{"compound": "SrSb2", "space_group": "P21/m", "system": "(010) surface, 10.8 Å film", "method": "r2SCAN", "electron work function [eV]": 3.94}
{"compound": "InAlN2", "space_group": "Pna21", "system": "(010) surface, 16.6 Å film", "method": "HSE06", "electron affinity χ [eV]": 3.68}
{"compound": "Hg2 La1", "space_group": "P6/mmm, #191", "system": "(11-20) slab, 10.0-Å-thick slab", "method": "rev-vdW-DF2", "remark": "doubtful: it includes the strain energy of another functional's geometry", "E_surf [J m⁻²]": 0.96}
{"compound": "Ag1 Al2 Au1 O4", "space_group": "P-6m2, #187", "system": "(11-20) slab, 7.2-Å-thick slab", "method": "PBEsol", "E_surf [J m⁻²]": 1.41}
{"compound": "F6 Na1 Rh1", "space_group": "Fm-3m, #225", "method": "SevenNet-l3i5 (machine-learned potential)", "bulk modulus B [GPa]": 22}
{"compound": "post-perovskite CaIrO3", "system": "Fe dopant on an Ir site (FeIr), site fraction 1/6", "method": "HSE12s", "net spin magnetic moment per cell [μ_B]": 1, "maximum site-projected spin moment [μ_B]": 4.237}
{"compound": "Ga6N2P3As", "space_group": "P3m1", "system": "neutral N vacancy (site 1 of 2), 36-atom cell, from the pure elements", "method": "PBEsol+D3(BJ)", "remark": "doubtful: it includes the strain energy of another functional's geometry", "formation energy E_f [eV]": 1.45}
{"compound": "C2 Mn4 Pt1 V1", "space_group": "Immm, #71", "method": "PBEsol", "remark": "doubtful: the cell and its end members may not have kept one structure", "ΔE_mix vs. Immm V5PtC2 and Immm Mn5PtC2 [meV/atom]": -61.23}
{"compound": "tetragonal Fe2B", "system": "Al dopant on a B site (AlB), site fraction 1/8", "method": "r²SCAN+rVV10", "density of states within about 0.4 eV of the Fermi energy [states/eV per atom]": 0.473, "spin polarisation in the vicinity of the Fermi level [%]": -47.79, "maximum site-projected spin moment [μ_B]": 2.590}
{"compound": "tetragonal rutile SnO2", "system": "Be dopant on a Sn site (BeSn), site fraction 1/16", "method": "HSE06", "substitution energy E_sub [eV]": 4.08}
{"compound": "Ti5Si3", "space_group": "P63/mcm", "system": "Cd substituting for Si, 1 in 12", "method": "r²SCAN+SOC", "remark": "doubtful: it includes the strain energy of another functional's geometry", "substitution energy E_sub [eV]": 2.92}
{"compound": "Se1 Sn1", "space_group": "P2_1/m, #11", "system": "freestanding sheet, 2-layer", "method": "rVV10", "remark": "doubtful: the cells may differ in a second way, such as a distortion that only some of them made, so their differences needn't come from the stated change", "cleavage energy E_cl [J m⁻²]": 0.48}
{"compound": "Al1 As3 Ga2", "space_group": "Cc, #9", "method": "PBEsol", "remark": "without LO-TO splitting", "highest optical phonon frequency at Γ [cm-1]": 349}
{"compound": "Co4 Fe4 Ga4 Nb1 Ta3", "space_group": "P-43m, #215", "method": "PBEsol", "ΔH_f [eV per atom]": -0.36}
{"compound": "Ag2In2SiS6", "space_group": "Cc", "system": "neutral Si-on-S antisite (site 2 of 6), 44-atom cell", "method": "HSE06", "largest displacement magnitude among host-lattice atoms [Å]": 0.510}
{"compound": "KRhF6", "space_group": "R-3", "method": "SevenNet-l3i5 (machine-learned potential)", "cell volume per atom [Å³ per atom]": 15.5}
{"compound": "Er1 O8 P2 Sc1", "space_group": "I-4m2, #119", "method": "PBEsol", "calculated band gap [eV]": 0.00}
{"compound": "Ba1 O2 Sr1", "space_group": "P-6m2, #187", "system": "(11-20) slab, 3.6-Å-thick slab", "method": "MACE-MPA-0 (machine-learned potential)", "E_surf [J m⁻²]": 0.38}
{"compound": "Hf1 N4 Ti1 Zr2", "space_group": "C2/m, #12", "system": "(010) slab, 7.9-Å-thick slab", "method": "PET-MAD-S 1.6 (machine-learned potential)", "E_surf [J m⁻²]": 2.82}
{"compound": "Sb2 Sc3 Te1", "space_group": "C2/m, #12", "system": "(010) slab, 12.3-Å-thick slab", "method": "r2SCAN", "mean nearest-neighbor separation [Å]": 2.892, "film thickness measured between the outermost atomic centers [Å]": 10.78, "closest atom–atom distance [Å]": 2.828}
{"compound": "Ir1 Mo1 Ta1 Ti1", "space_group": "F-43m, #216", "system": "(110) slab, 6.6-Å-thick slab", "method": "r2SCAN", "E_surf [J m⁻²]": 2.95}
{"compound": "Mg2 Pt1 Sr1", "space_group": "Cmcm, #63", "method": "r2SCAN", "density of states within about 0.2 eV of the Fermi energy [states/eV per atom]": 0.533}
{"compound": "Ag5Au3", "space_group": "Pmm2", "method": "mBEEF", "density of states within about 0.4 eV of the Fermi energy [states/eV per atom]": 0.277}
{"compound": "Al1 Ca6 Zn1", "space_group": "I4/mmm, #139", "method": "PET-OMat-S (machine-learned potential)", "cell volume per atom [Å³ per atom]": 33.8}
{"compound": "Cd1 Hg2 S4 Zn1", "space_group": "R3m, #160", "system": "neutral S vacancy defect (VS) (next to 3 Cd and 1 Hg), 32-atom simulation cell, with respect to the elemental phases", "method": "HSE06", "remark": "doubtful: it includes the strain energy of another functional's geometry", "formation energy E_f [eV]": 2.14}
{"compound": "Mo2 Nb2 V3", "space_group": "R-3m, #166", "system": "(0001) slab, 12.5-Å-thick slab", "method": "r2SCAN", "mean nearest-neighbor separation [Å]": 2.550, "film thickness measured between the outermost atomic centers [Å]": 10.89, "closest atom–atom distance [Å]": 2.335}
{"compound": "Cd1 S1 Se1 Zn1", "space_group": "P-4m2, #115", "system": "Te dopant on a S site (TeS), site fraction 1/8", "method": "PET-OMAD-S (machine-learned potential)", "substitution energy E_sub [eV]": 0.88}
{"compound": "AuAgF6", "space_group": "R-3", "method": "LDA", "calculated widest gap in the density of states around E_F [eV]": 0.310, "calculated energy of the lowest unoccupied state relative to the highest occupied state [eV]": 0.310}
{"compound": "HfPt3S2Se6", "space_group": "Cm", "system": "neutral Hf interstitial, 24-atom cell, from the pure elements", "method": "r²SCAN+D3(BJ)", "formation energy E_f [eV]": -1.77}
{"compound": "Fe1 Sc4 Te1", "space_group": "C2/c, #15", "system": "(001) slab, 10.1-Å-thick slab", "method": "optPBE-vdW", "remark": "doubtful: it includes the strain energy of another functional's geometry", "E_surf [J m⁻²]": 1.31}
{"compound": "double perovskite La2ZnTiO6", "system": "Cl dopant on an O site (ClO) (site 3 of 3), site fraction 1/24", "method": "MS0", "calculated widest gap in the density of states around E_F [eV]": 2.830, "calculated energy of the lowest unoccupied state relative to the highest occupied state [eV]": 0.820, "measured": "undoped La2ZnTiO6 (P21/c): band gap 3.9 eV (powder, diffuse reflectance)"}
{"compound": "monoclinic LaPO4", "system": "N dopant on an O site (NO) (site 2 of 4), site fraction 1/16", "method": "PBEsol+D3", "net spin magnetic moment per cell [μ_B]": 1, "maximum site-projected spin moment [μ_B]": 0.770}